Compound	measured	Theory	Atomic volume [Å³ per atom]
spinel FeV₂O₄	volume = 10.79 Å³/atom (diffraction)	rVV10	10.8
tetragonal BiOCl	volume = 18.59 Å³/atom (diffraction)	rVV10	19.3